Simulation summary

revPBE predicts that rutile TiO2 (space group P42/mnm) (remark: doubtful: it includes the strain energy of another functional's geometry) has an energy relative to the P42/nmc structure of -119.1 meV/atom. revPBE gives ScBiO₂Se (space group I4mm) a hole mass (harmonic mean over directions) of 0.458 m_e. PET-OMat-S (machine-learned potential) predicts that Ni₃WO₆ (space group R3) has a bulk modulus of 162 GPa. LDA gives boron monophosphide (BP) (space group P6̄m2) a volume of 15.5 Å³ per atom. Experiment gives BP (F-43m) a volume of 11.77 Å³/atom (diffraction). r²SCAN predicts that In2GaAsSb2 (space group P3m1) (+2% uniaxial strain along [1-100]) (remark: without LO-TO splitting) has a top optical phonon of 212 cm⁻¹. PBE predicts that NbW₇ (space group Im3̄m) (in the NbAg₇ lattice) has a mean distance to the nearest neighbour of 2.859 Å and a mean distance from the W site to its 8 nearest neighbours of 2.859 Å. SevenNet-0 (machine-learned potential) predicts that ordered Sn₀.₅Si₀.₅O₂ (space group I4̄m2) has an energy of formation of -1.94 eV per atom. r²SCAN predicts that Rb2TlFeF6 (space group Fm-3m) has a calculated gap between filled and empty bands at the mesh's k-points, which can be wider than the band gap (0 if under 0.1 eV) of 2.02 eV. PBE0 gives SrBaTi₂O₆ (space group P4/mmm) (+2% (001) biaxial strain, out-of-plane dimension fixed) a calculated band gap of 3.92 eV. In the lab, Ba0.5Sr0.5TiO3 (alloy, Pm-3m) shows an optical gap of 3.05 eV (film, spin-coated at 5500 rpm on Si, annealed at 850 C, Tauc plot from reflectance). PBE gives Ga₂Al₂N₃As (space group P3m1) a volume of 13.8 Å³ per atom. PBE gives β-tantalum heminitride (uniaxial strain ∥ [0001]: -1.2%) a mean transverse strain of 0.393 %. PBE gives Au₄AgIn₂Sn (space group Pmm2) (remark: doubtful: it includes the strain energy of another functional's geometry) an energy of formation of -0.12 eV per atom. PBE gives Pt₃Zn₅ (space group Pmm2) (+1.5% biaxial strain parallel to (001)) a volume of 15.1 Å³ per atom. optB88-vdW gives Hf₃S₄Se₂ (space group P3̄m1) (remark: doubtful: the gap is so narrow that the bands may be inverted) a hole mass (harmonic mean over directions) of 0.272 m_e. LDA gives Li₂Ga (space group P6̄2m) (remark: doubtful) a density of states within about 0.2 eV of the Fermi level of 0.287 states/eV per atom. PBEsol gives La₂ScIn₉ (space group P3̄m1) (+1% biaxial strain parallel to (0001)) (remark: doubtful) an energy relative to the unstrained cell of 1.706 meV/atom. r²SCAN gives Ba₂ScTaO₆ (space group Pmm2) (uniaxial strain ∥ [100]: +3%) (remark: doubtful) a mean electron mass of 0.54 electron masses. vdW-DF predicts that VAsCl (space group Amm2) (-1.5% biaxial strain parallel to (100)) has a density of states within about 0.4 eV of the Fermi level of 0.626 states/eV per atom and a spin polarisation near the Fermi level of 7.90 %. RPBE predicts that HfZr₂TiO₈ (space group Cm) has a calculated smallest direct gap of 3.049 eV. SevenNet-l3i5 (machine-learned potential) gives Co₂Ni₃Si₁₀ (space group Immm) (remark: without LO-TO splitting) a top optical phonon of 418 cm⁻¹. LDA predicts that InAl₅N₅P (space group P3m1) (in the GaAl₅N₅P lattice) (remark: doubtful) has a density of states within about 0.4 eV of the Fermi level of 0.229 states/eV per atom. PBEsol predicts that ordered Sc₀.₆Al₀.₄N (space group R3̄m) has a calculated smallest direct gap of 1.430 eV. PBE predicts that PtHgSe₂ (space group C2/m) (remark: doubtful) has a density of 8.278 g/cm³ and a lattice constant a of 9.675 Å. PBEsol+D3(BJ) predicts that cinnabar (mercury(II) sulfide) (space group P3₂21) (-2.25% (101̄0) biaxial strain, out-of-plane dimension fixed) has a lowest optical phonon at the zone centre (negative if imaginary) of 59.42 cm⁻¹. PBEsol gives GaNbTe₄ (space group P2/m) a density of states within about 0.2 eV of the Fermi level of 0.538 states/eV per atom. PBE predicts that cubic triiron tetraoxide (+2.4% biaxial strain parallel to (001)) (remark: not the ground state) has a density of 4.905 g/cm³, a mean distance to the nearest neighbour of 1.974 Å, a shortest distance from Fe to its first shell of neighbours of 1.947 Å, a longest distance from Fe to its first shell of neighbours of 2.114 Å and a strain normal to the (001) plane of -3.204 %. Experimentally, unstrained Fe3O4 (magnetite, inverse spinel, Fd-3m) has a density of 5.18 g/cm³. LDA predicts that ScMn5Sn2C2 (space group I4/mmm) (remark: doubtful: it includes the strain energy of another functional's geometry) has an energy of formation of 0.08 eV per atom. SevenNet-0+D3(BJ) (machine-learned potential) gives Cd₂MnZnTe₄ (space group Cm) a shear modulus (Hill average) of 8.85 GPa, a Young's modulus (Hill average) of 24.78 GPa, a Poisson's ratio (Hill average) of 0.400, a longitudinal speed of sound in a polycrystal of 3.085 km/s, a transverse speed of sound in a polycrystal of 1.257 km/s and an elastic Debye temperature of 133.8 K. PET-OMat-S (machine-learned potential) predicts that Co₂PdNi₄ (space group R3̄m) (+2.4% biaxial strain parallel to (0001)) has a volume of 12.0 Å³ per atom. PBEsol gives strontiofluorite (strontium difluoride) (+0.5% biaxial strain parallel to (110)) (remark: without LO-TO splitting) a top optical phonon of 283 cm⁻¹. When unstrained SrF2 (fluorite, Fm-3m) is measured, the highest zone-centre phonon is 383 cm⁻¹ (300 K). PBE gives iridium monosilicide (IrSi) (space group Pmmn) (under 8 GPa) a density of states within about 0.2 eV of the Fermi level of 0.447 states/eV per atom and a mean Fermi velocity of 5.155 10⁵ m/s. LAK predicts that C15 SrAl₂ has a density of states within about 0.2 eV of the Fermi level of 0.440 states/eV per atom.